DFT results

1. orthorhombic ZnCuTeI (Pmm2): r2SCAN with spin-orbit coupling r2SCAN+SOC band gap 0.94 eV
2. hexagonal Pb$_2$CaP$_2$ (P6$_3$/mmc): r2SCAN+rVV10 E$_f$ -0.58 eV atom⁻¹
3. trigonal In$_3$Tl$_3$TeS$_2$ (P31m): r2SCAN density ρ 7.14 g/cc, decomposition energy (negative if stable) 42 meV/atom, atomization energy per atom 2.80 eV atom⁻¹
4. tetragonal MoNb$_4$Sb$_4$ (I4/m): r2SCAN average volume per atom 21.2 Å³ per atom
5. rhombohedral NaN$_3$ (sodium azide) (R$\bar{3}$m): r2SCAN, of the electrons alone, at long wavelengths index of refraction (n) 1.507, birefringence 0.404 [experiment: refractive index 1.38 (in the basal plane), size of the birefringence 0.36 (at 589 nm)]
6. monoclinic Nb$_4$K$_2$O$_{11}$ (Cm): r2SCAN average volume per atom 14.2 Å³ per atom
7. hexagonal Li$_2$Se$_2$ (dilithium diselenide) (P6$_3$/mmc), temperature: 300, grain: 50: Boltzmann equation in PET-MAD, on a structure that the potential relaxed and DFT didn't avg. phonon linewidth/frequency (300 K, BTE, ML potential) 14.2 %
8. hexagonal BiHgNa (P6$_3$mc): PBEsol, quasi-harmonic to first order α$_L$ (directional mean, 300 K, PBEsol) 23.8 ppm/K, average Grüneisen parameter at room temperature (PBEsol) 1.68, PBEsol thermal pressure coefficient at room temperature 2.47 MPa/K
9. monoclinic Zn$_3$Li$_4$O$_5$ (C2): r2SCAN E$_f$ -1.79 eV atom⁻¹
10. cubic Mg$_2$KCsF$_6$ (Fm$\bar{3}$m): r2SCAN bulk modulus 75 GPa, shear modulus 46 GPa, tensile modulus 116 GPa
11. trigonal AcKPo$_2$ (P$\bar{3}$m1): HSE06 calculated min. direct gap 2.49 eV
12. monoclinic NaAsH$_2$ (C2): DD-r2SCANH with spin-orbit coupling calculated VBM–CBM gap 3.73 eV
13. cubic SnNiTe (F$\bar{4}$3m), wavelength: 633, thickness: 10: PBEsol minimum plasma frequency over polarization directions 2.05 eV, reflectance R at λ = 633 nm 63 %, plasmonic quality factor −ε$_1$/ε$_2$ at 633 nm 0.08, CIELAB lightness 83, colour coordinate a* 0.00, CIELAB b* 2
14. hexagonal BeSc$_2$BS (P$\bar{6}$m2): r2SCAN net magnetic moment μ 0.00 μB/atom
15. LiNbB4 (P6/mmm): r2SCAN net magnetic moment μ 0.00 μB/atom
16. ThCr2Si2-type Ir$_2$YSi$_2$: r2SCAN ρ(300 K) for 8 nm × 8 nm wire from r2SCAN 21.9 μΩ cm
17. tetragonal YB$_2$C$_2$ (P4/mbm): r2SCAN, from the Fermi surface average plasma frequency 5.20 eV
18. monoclinic PtLu$_5$Te$_4$ (C2/m): r2SCAN+rVV10, for the best-conducting or the mean polarisation energy of the lowest-lying plasmon mode for the most conducting or the mean polarization 15.84 eV
19. tetragonal CdNa$_6$O$_4$ (P4$_2$/nmc): r2SCAN E$_f$ -1.37 eV atom⁻¹
20. tetragonal Rh$_2$SrSi$_2$ (I4/mmm): r2SCAN density ρ 6.46 g/cc, atomization energy per atom 5.39 eV atom⁻¹, electronic density of states at the Fermi level N(E$_F$) 0.264 per eV per atom
21. orthorhombic BiMn$_2$Sb (Pmmn): r2SCAN E$_f$ -0.14 eV atom⁻¹
22. rhombohedral TlBiS$_2$ (thallium bismuth disulfide) (R$\bar{3}$m): r2SCAN average volume per atom 27.3 Å³ per atom [experiment: volume 26.59 Å³/atom (295 K, diffraction)]
23. Ti2PbC (P63/mmc): r2SCAN+rVV10 average volume per atom 15.4 Å³ per atom
24. antiferroelectric NaCN (Pmmn): r2SCAN density ρ 1.72 g/cc, decomposition energy (negative if stable) 191 meV/atom, atomization energy per atom 4.79 eV atom⁻¹ [experiment: NaCN (Fm-3m): density 1.596 g/cm³]